| Formula | Space group | Theory | Result | observed |
|---|---|---|---|---|
| TlFeSe<sub>2</sub> | C2/m | r²SCAN | largest site-resolved magnetic moment 3.28 Bohr magnetons; μ<sub>0M</sub> 0.00 T; lowest energy among non-FM spin configurations, referenced to FM -515 meV per magnetic atom | ordered moment = 2.1 μB (for Fe, moment perpendicular to chain) |
| Ba<sub>2</sub>MnF<sub>6</sub> | I4/mmm | r²SCAN+U | mean atomic volume 16 Å³ per atom | - |
| RbSn2IF4 | C2/m | HSE | magnetic moment per atom 0.0 Bohr magnetons per atom | - |
| K2TiF6 | P-3m1 | PBE0 | mean atomic volume 15 Å³ per atom | volume = 14.63 Å³/atom (diffraction) |
| Mn<sub>2</sub>Ni<sub>3</sub>Ga<sub>3</sub> | P6<sub>3</sub>/mcm | r²SCAN | magnetic moment per atom 0.0 Bohr magnetons per atom | - |
| Ba<sub>2</sub>SiSe<sub>4</sub> | P2<sub>1</sub>/m | r²SCANh | theoretical smallest valence-to-conduction band separation at the same k-point 3.44 eV; mass density 4.76 g/cc; energy relative to the most stable decomposition products -82 meV atom⁻¹ | density = 4.9 g/cm³ (monoclinic, calculated from X-ray cell) |
| Ag<sub>5</sub>Zn<sub>2</sub>Fe<sub>3</sub>O<sub>10</sub> | C2/m | r²SCAN | largest site-resolved magnetic moment 3.86 Bohr magnetons; μ<sub>0M</sub> 0.05 T; lowest energy among non-FM spin configurations, referenced to FM -7 meV per magnetic atom | - |
| TiVS<sub>2</sub> | P-6m2 | r²SCAN | magnetic moment per atom 0.0 Bohr magnetons per atom | - |
| K3Pt4Au2 | Imma | r²SCAN | magnetic moment per atom 0.0 Bohr magnetons per atom | - |
| BeSO<sub>4</sub> | I-43d | r²SCAN | enthalpy of formation -2.0 eV atom⁻¹ | BeSO4 (α, I-4): formation enthalpy = -288.05 kcal/mol (298 K) |
| FeGaCrO<sub>6</sub> | I2<sub>1</sub>2<sub>1</sub>2<sub>1</sub> | GGA-PBE | largest site-resolved magnetic moment 3.25 Bohr magnetons; μ<sub>0M</sub> 0.00 T; lowest energy among non-FM spin configurations, referenced to FM -23.5 meV per magnetic atom | - |
| Mo3S4 | R-3 | r²SCAN | magnetic moment per atom 0.0 Bohr magnetons per atom | - |
| Ni<sub>2</sub>Si<sub>3</sub>B | R3m | r²SCAN | theoretical band gap E<sub>g</sub> 0.0 eV | - |
| GdSc<sub>2</sub>O<sub>4</sub> | Cmcm | GGA-PBE | mean atomic volume 12 Å³ per atom | - |
| SrNb3O6 | P63/mcm | r²SCAN | mass density 5.43 g/cc; energy relative to the most stable decomposition products 12 meV atom⁻¹; energy of cohesion 6.68 eV atom⁻¹; total density of states (TDOS) at E<sub>F</sub> 0.18 per eV per atom | - |
| NbSn<sub>2</sub> | Fddd | GGA-PBE | mass density 8.01 g/cc; energy relative to the most stable decomposition products -41 meV atom⁻¹; energy of cohesion 4.57 eV atom⁻¹; total density of states (TDOS) at E<sub>F</sub> 0.57 per eV per atom | density = 8.08 g/cm³ |